orthorhombic Al6Ca4O14 (space group Fmm2); HSE; formation energy -3.0 eV/atom
rhombohedral AsSn2Te (space group R-3m); r²SCAN+rVV10; magnetic moment 0.0 μB/atom
monoclinic AlKTe2 (space group C2/c); HSE; calculated band gap 2.8 eV
hexagonal InNiPr (space group P-62m); r²SCAN; volume 22 Å³/atom
hexagonal Ba3O9Ru2Sr (space group P6_3/mmc); harmonic phonons (r²SCAN, with PBEsol+U's Born charges); lowest optical phonon at Γ (negative if imaginary) by r2SCAN -55 cm⁻¹; highest phonon at Γ without the LO shift by r2SCAN 793 cm⁻¹; lowest phonon among the waves that double the cell (negative if imaginary) by r2SCAN -41 cm⁻¹; most imaginary phonon (negative, or 0 if there is none) by r2SCAN -55 cm⁻¹; top of the phonon spectrum by r2SCAN 793 cm⁻¹
cubic O8SiSn6 (space group F-43m); r²SCAN; volume 19 Å³/atom [experimental value: O8SiSn6 (P63mc): volume = 18.77 Å³/atom (diffraction)]
monoclinic AlO5PV (space group C2/c), (100) surface plane; r²SCAN (remark: may be polar); surface energy 1.4 J/m2
Pd3AsSe2S3 (space group P212121); r²SCAN; volume 19 Å³/atom
orthorhombic GeHfLaN3Sc3 (space group Cmcm); r²SCAN; density 6.39 g/cm³; cohesive energy 6.20 eV/atom; states at Fermi level 0.249 per eV per atom
monoclinic AgO6Sb2 (space group C2/c); r²SCAN; bulk modulus 103 GPa
rhombohedral C25Hf21Sc6 (space group R-3m); GGA-PBEsol; bulk modulus 210 GPa
trigonal Nb3S21V8 (space group P-3); r²SCAN; density 3.69 g/cm³; energy above competing phases 37 meV/atom; cohesive energy 4.81 eV/atom